Calculated properties

Cd2HgSeTe2 (11-20) [P3m1], d_slab = 6.7 Å by HSEsol -> calculated Eg 1.94 eV
GeSiO4 [P2/c], (001) surface, 4.7 Å film by HSE06@PBE -> calculated Eg 5.87 eV
TlGaTe2 [I4/mcm] by HSE06@PBE -> calculated Eg 0.51 eV; vs lab value: band gap = 1.2 eV (indirect)
SnF2 [P41212], (001) surface, 6.3 Å film by HSE06@PBE -> calculated Eg 3.83 eV
Cr5Te3S5 [Cm] by HSE06 -> calculated Eg 0.00 eV
InP (110), d_slab = 12.5 Å by GLLB-SC -> calculated Eg 2.14 eV; vs lab value: bulk InP (sphalerite, F-43m): band gap = 1.35 eV (at Γ)
ordered Ga0.8Al0.2P (100) [I-4], d_slab = 4.4 Å by PBE+D3 -> calculated Eg 0.00 eV
rutile MgF2 [P42/mnm], (001) surface, 13.7 Å film by rVV10 -> calculated Eg 5.85 eV; vs lab value: bulk MgF2 (P42/mnm): band gap = 12.4 eV (reflectance)